DFT results

With r2SCAN meta-GGA, we obtain for the (211) face of cubic perovskite BaNbO3 a work function of 2.55 eV.
With r2SCAN meta-GGA, we obtain for the (001) face of Al2VO5 [C2/c, #15] a surface energy of 1.57 J/m².
Calculations on TlLa3O6 [Cmc2_1, #36] with r2SCAN meta-GGA yield a density of 7.15 g/cm³, an energy above competing phases of -3 meV/atom and a cohesive energy of 6.07 eV/atom.
With HSE06 hybrid DFT, we obtain for CaAg2S2 [P-3m1] a calculated least direct gap of 1.86 eV.
With r2SCAN meta-GGA, we obtain for ScFeCo2 [R-3m, #166] a net moment of 1.22 μB per atom.
Calculations on LiNiO2 [C2/m] with r2SCAN meta-GGA yield an energy of formation of -1.55 eV per atom. Experimentally, LiNiO2 (R-3m) has a formation enthalpy of -593.2 kJ/mol, or -1.537 eV/atom (powder, 298 K, high-temperature oxide melt drop solution calorimetry).
Calculations on Chevrel-phase YMo6S8 with r2SCAN meta-GGA yield a net moment of 0.00 μB per atom.
Calculations on the (111) face of CoScTe [F-43m, #216] (no spin) with r2SCAN meta-GGA (remark: may be polar) yield a surface energy of 1.41 J/m².
Calculations on Cr2TiO5 [Cmcm, #63] with r2SCAN meta-GGA (remark: the magnetic order is undecided) yield a largest atomic moment of 2.37 μB, a magnetisation of 0.80 T and a lead of parallel spins over the best other order of 1 meV per magnetic atom.
With r2SCAN meta-GGA, we obtain for the (22-43) surface of NbGe2 [P6222] a surface energy of 1.59 J/m².
Calculations on LiLaO2 [P2_1/c, #14] with r2SCAN meta-GGA yield a bulk modulus of 108 GPa.
Calculations on MgSc6Si2Se14 [P3, #143] with r2SCAN meta-GGA yield a net moment of 0.00 μB per atom.
With diffusion Monte Carlo on cohesion (with LDA's fixed nodes), we obtain for Ba3Al2P4 [Pnma] a cohesive energy by diffusion Monte Carlo of 4.09 eV per atom.
Calculations on the (110) face of Hf6TcFe5 [Immm, #71] (no spin) with r2SCAN meta-GGA yield a surface energy of 2.85 J/m².
With r2SCAN meta-GGA, we obtain for LiZnPS4 [I-4, #82] a bulk modulus of 34 GPa.
With r2SCAN meta-GGA, we obtain for the (11-20) face of GaSiO3 [P-31m, #162] a surface energy of 0.58 J/m².